Calculated properties

| Compound | Space group | Theory | Remark | Result | expt. |
|---|---|---|---|---|---|
| BiO4Yb | No. 88 | HSE06 | - | site magnetic moment (max.) 0.98 μ_B; spontaneous magnetization 0.00 T; ferromagnetic stabilization energy relative to the lowest competing magnetic order 0.0 meV per magnetic atom | - |
| bismuth nickelate | No. 6 | r²SCAN+U | - | site magnetic moment (max.) 1.67 μ_B; spontaneous magnetization 0.00 T; ferromagnetic stabilization energy relative to the lowest competing magnetic order -107 meV per magnetic atom | BiNiO3 (P-1): ordered moment 1.76 μB (for Ni, 5 K, neutron powder diffraction) |
| LiSrCoO3 | P4/mmm | r²SCAN+U | - | site magnetic moment (max.) 2.21 μ_B; spontaneous magnetization 0.08 T; spin polarization ratio at the Fermi energy (absolute value) 25 %; ferromagnetic stabilization energy relative to the lowest competing magnetic order -6.6 meV per magnetic atom | - |
| ZnFeInO4 | P3m1 | r²SCAN+U+rVV10 | - | site magnetic moment (max.) 3.80 μ_B; spontaneous magnetization 0.00 T; ferromagnetic stabilization energy relative to the lowest competing magnetic order -213 meV per magnetic atom | - |
| Mn12Ge4N3 | P4/m | r2SCAN | - | site magnetic moment (max.) 3.33 μ_B; spontaneous magnetization 0.00 T; spin polarization ratio at the Fermi energy (absolute value) 0.0 %; ferromagnetic stabilization energy relative to the lowest competing magnetic order -172 meV per magnetic atom | - |
| Co4Mn2SbSn | No. 141 | PBE | - | site magnetic moment (max.) 3.29 μ_B; spontaneous magnetization 1.19 T; spin polarization ratio at the Fermi energy (absolute value) 100 %; ferromagnetic stabilization energy relative to the lowest competing magnetic order 138 meV per magnetic atom | Co2MnSn0.5Sb0.5 (alloy, Fm-3m): saturation moment per atom 1.315 μB (5 K, SQUID) |
| orthorhombic perovskite EuO3Rh | - | PBE | - | site magnetic moment (max.) 6.13 μ_B; spontaneous magnetization 1.15 T; spin polarization ratio at the Fermi energy (absolute value) 100 %; ferromagnetic stabilization energy relative to the lowest competing magnetic order 34 meV per magnetic atom | - |
| Cu2UO2(PO4)2 | C2/m | r2SCAN | - | site magnetic moment (max.) 0.71 μ_B; spontaneous magnetization 0.00 T; ferromagnetic stabilization energy relative to the lowest competing magnetic order -13 meV per magnetic atom | - |
| CsNa2FeF6 | R-3 | r²SCAN+U | - | site magnetic moment (max.) 4.10 μ_B; spontaneous magnetization 0.00 T; ferromagnetic stabilization energy relative to the lowest competing magnetic order -1 meV per magnetic atom | - |
| Fe2Ir4Mn | No. 139 | r2SCAN | - | site magnetic moment (max.) 3.53 μ_B; spontaneous magnetization 0.00 T; spin polarization ratio at the Fermi energy (absolute value) 0.0 %; ferromagnetic stabilization energy relative to the lowest competing magnetic order -204 meV per magnetic atom | - |
| Br7HgMnW | No. 5 | r²SCAN+U+rVV10 | - | site magnetic moment (max.) 4.52 μ_B; spontaneous magnetization 0.19 T; ferromagnetic stabilization energy relative to the lowest competing magnetic order -175 meV per magnetic atom | - |
| MnTeO4 | P21/c | PBE+U | - | site magnetic moment (max.) 4.21 μ_B; spontaneous magnetization 0.00 T; ferromagnetic stabilization energy relative to the lowest competing magnetic order -11 meV per magnetic atom | - |
| Cl3IMnRb2 | No. 107 | r²SCAN+U+rVV10 | - | site magnetic moment (max.) 4.43 μ_B; spontaneous magnetization 0.00 T; ferromagnetic stabilization energy relative to the lowest competing magnetic order -26 meV per magnetic atom | - |
| AgCrMn3Se5 | No. 160 | r2SCAN | - | site magnetic moment (max.) 4.18 μ_B; spontaneous magnetization 0.00 T | - |
| Cl6Cu4SeV | No. 216 | r²SCAN+U | - | site magnetic moment (max.) 2.48 μ_B; spontaneous magnetization 0.04 T; spin polarization ratio at the Fermi energy (absolute value) 97 %; ferromagnetic stabilization energy relative to the lowest competing magnetic order 104 meV per magnetic atom | - |
| CeNb5O14 | P21/m | r2SCAN | - | site magnetic moment (max.) 0.91 μ_B; spontaneous magnetization 0.00 T; ferromagnetic stabilization energy relative to the lowest competing magnetic order -4 meV per magnetic atom | - |
| Mn2PdPt | No. 123 | PBE | - | site magnetic moment (max.) 3.73 μ_B; spontaneous magnetization 0.00 T; spin polarization ratio at the Fermi energy (absolute value) 0.0 %; ferromagnetic stabilization energy relative to the lowest competing magnetic order -285 meV per magnetic atom | ordered moment 4.093 μB (L1_0 (CuAu-I type), Pt/Pd disordered, for Mn, 296 K, neutron powder diffraction) |
| RbBaFe4P4 | P4/mmm | r2SCAN | - | site magnetic moment (max.) 2.53 μ_B; spontaneous magnetization 0.00 T; spin polarization ratio at the Fermi energy (absolute value) 0.0 %; ferromagnetic stabilization energy relative to the lowest competing magnetic order -172 meV per magnetic atom | - |
| MnRhAs | Pnma | r2SCAN | - | site magnetic moment (max.) 3.91 μ_B; spontaneous magnetization 0.97 T; spin polarization ratio at the Fermi energy (absolute value) 12 % | MnRhAs (P-62m): ordered moment 3.55 μB (for Mn, roughly, at 6 K, by neutron diffraction) |
| α-silver difluoride | No. 61 | r2SCAN | - | site magnetic moment (max.) 0.48 μ_B; spontaneous magnetization 0.00 T; ferromagnetic stabilization energy relative to the lowest competing magnetic order -52.5 meV per magnetic atom | ordered moment 0.66 μB (orthorhombic, for Ag, 4.2 K) |
| OSe2U2 | No. 62 | r²SCAN+rVV10 | the magnetic order is undecided | site magnetic moment (max.) 2.30 μ_B; spontaneous magnetization 0.60 T; spin polarization ratio at the Fermi energy (absolute value) 65 %; ferromagnetic stabilization energy relative to the lowest competing magnetic order 1 meV per magnetic atom | - |
| CaMn7O12 | Im-3 | PBE | - | site magnetic moment (max.) 3.13 μ_B; spontaneous magnetization 0.00 T; spin polarization ratio at the Fermi energy (absolute value) 0.0 %; ferromagnetic stabilization energy relative to the lowest competing magnetic order -11 meV per magnetic atom | - |
| F5NbOV | No. 107 | r²SCAN+U | - | site magnetic moment (max.) 2.08 μ_B; spontaneous magnetization 0.00 T; ferromagnetic stabilization energy relative to the lowest competing magnetic order -11 meV per magnetic atom | - |
| spinel O4V2Zn | - | r2SCAN | - | site magnetic moment (max.) 1.46 μ_B | ordered moment 0.8 μB (for V) |
| F6HgNiRb2 | No. 225 | r²SCAN+U | - | site magnetic moment (max.) 1.73 μ_B; spontaneous magnetization 0.00 T; ferromagnetic stabilization energy relative to the lowest competing magnetic order -10 meV per magnetic atom | - |
| CrO8Pt3 | No. 10 | r2SCAN | - | site magnetic moment (max.) 1.98 μ_B; spontaneous magnetization 0.19 T; spin polarization ratio at the Fermi energy (absolute value) 90 %; ferromagnetic stabilization energy relative to the lowest competing magnetic order 6 meV per magnetic atom | - |
| BCeNi4 | No. 191 | r2SCAN | the magnetic order is undecided | site magnetic moment (max.) 0.16 μ_B; spontaneous magnetization 0.02 T; spin polarization ratio at the Fermi energy (absolute value) 8 %; ferromagnetic stabilization energy relative to the lowest competing magnetic order 0.0 meV per magnetic atom | - |
| AlFe2S4 | No. 227 | r2SCAN | the magnetic order is undecided | site magnetic moment (max.) 3.63 μ_B; spontaneous magnetization 0.00 T; spin polarization ratio at the Fermi energy (absolute value) 0.0 % | - |
| Al11Tc4 | No. 12 | r2SCAN | - | site magnetic moment (max.) 0.64 μ_B; spontaneous magnetization 0.00 T; spin polarization ratio at the Fermi energy (absolute value) 0.0 %; ferromagnetic stabilization energy relative to the lowest competing magnetic order -9 meV per magnetic atom | - |
| manganese tetrafluoride | No. 109 | r²SCAN+U | - | site magnetic moment (max.) 2.38 μ_B; spontaneous magnetization 0.61 T; ferromagnetic stabilization energy relative to the lowest competing magnetic order 1.3 meV per magnetic atom | - |
| CrF6MnNa | No. 146 | PBE | - | site magnetic moment (max.) 4.11 μ_B; spontaneous magnetization 0.75 T; ferromagnetic stabilization energy relative to the lowest competing magnetic order 7.8 meV per magnetic atom | CrF6MnNa (phase not stated): saturation moment per atom 0.67 μB (4.2 K) |
| AsFK2Mn | No. 129 | r2SCAN | - | site magnetic moment (max.) 4.00 μ_B; spontaneous magnetization 0.00 T; ferromagnetic stabilization energy relative to the lowest competing magnetic order -436 meV per magnetic atom | - |